CrB-type CaSi(001) surface in #63, 9.7 Å slab; RPBE; E_vac − EF: 3.31 eV
Co2Fe3Pd(100) surface in #65, 6.0 Å slab; MACE-MPA-0 (machine-learned potential); E_surf: 1.87 J m⁻²
rutile TiO2 in P42/mnm, (101) surface, 12.5 Å film; PET-MAD-S 1.6 (machine-learned potential); E_surf: 1.28 J m⁻² [experiment: TiO2 (rutile, P42/mnm): mean surface energy 2.2 J/m² (anhydrous surface)]
rammelsbergite (As2Ni), (100) surface plane, 4.7 Å slab; GGA-PBE (remark: doubtful); density of states N(E) averaged over approximately EF ± 0.2 eV: 0.666 states/eV per atom
cubic Laves phase CaPt2, Pt-site In, on 1 of 16 sublattice sites; AM05; density of states N(E) averaged over approximately EF ± 0.4 eV: 0.534 states/eV per atom
hcp Rh in P63/mmc, (0001) surface, 4.4 Å film; revPBE; density of states N(E) averaged over approximately EF ± 0.2 eV: 1.996 states/eV per atom
Sr2SeS in P4/mmm, (110) surface, 6.2 Å film; PET-OMat-S (machine-learned potential); E_surf: 0.34 J m⁻²
FNZr in #14; GGA-PBEsol; volume: 12.5 Å³ per atom
wurtzite GaP(11-20) surface in #186, 7.7 Å slab; HSE06@PBE; calculated Eg: 2.43 eV [experiment: GaP (P63mc): band gap 2.19 eV (nanostructure, film, 10 K, photoluminescence excitation)]
O6SiSnZn2 in #146; PBE0@PBE; calculated Eg: 4.93 eV
rutile VO2 in P42/mnm; GGA-PBE; magnetic moment per atom: 0.33 μB per atom
rutile GeO2 in P42/mnm; PBEsol+D3(BJ) (remark: doubtful: it includes the strain energy of another functional's geometry); heat of formation: -1.84 eV per atom [experiment: formation enthalpy -580.2 kJ/mol (crII, 298.15 K)]
O6Sn2TiZr in #160; r2SCAN+rVV10; heat of formation: -2.61 eV per atom
AlNiY(10-10) surface in #189, 12.1 Å slab; WC; calculated Eg: 0.00 eV
MgNiO2(11-20) surface in #166, 6.0 Å slab; GGA-PBEsol; E_vac − EF: 4.08 eV
AlInNSb(11-20) surface in #160, 3.9 Å slab; GGA-PBE; mean nearest-neighbour distance: 2.087 Å; geometric slab thickness excluding atomic radii: 3.217 Å; shortest nearest-neighbor distance: 1.804 Å
MgNi2O4 in #88, Ni-site Mn, x_Mn = 25%; GGA-PBE; density of states N(E) averaged over approximately EF ± 0.4 eV: 0.315 states/eV per atom; spin polarisation in the vicinity of the Fermi level: 83.19 %; net spin magnetisation per cell: 6.999 μ_B; largest local spin magnetic moment μ_spin: 2.739 μ_B
Gd2O2Se in #164; GGA-PBE; magnetic moment per atom: 2.80 μB per atom
Ti8C5 in R-3m, O substituting for C (site 3 of 3), 1 in 10; SevenNet-l3i5 (machine-learned potential); substitution energy: -2.73 eV
Mo3S8V in #25; GFN1-xTB (tight binding) (remark: doubtful: it relaxed to a cell whose proportions differ from the given one's by over 8%); density of states N(E) averaged over approximately EF ± 0.4 eV: 0.460 states/eV per atom; shear modulus (VRH average): 19.45 GPa; Hill-averaged Young's modulus: 51.45 GPa; Γ-point frequency of the computational cell's topmost phonon branch: 407.8 cm⁻¹; Poisson's ratio (Voigt–Reuss–Hill average): 0.322
C2MoN2Ti6W in #5; PBE+rVV10L; density of states N(E) averaged over approximately EF ± 0.4 eV: 0.530 states/eV per atom
N3NbTa5 in #8; r²SCAN; heat of formation: -1.04 eV per atom
AlCu2InO4(010) surface in #12, 6.1 Å slab; GGA-PBEsol; electron affinity (EA): 4.26 eV
ScSbSeTe2, neutral Se-on-Sb antisite in a sheet, 35-atom cell, from the pure elements; SevenNet-0 (machine-learned potential); energy of formation: 0.92 eV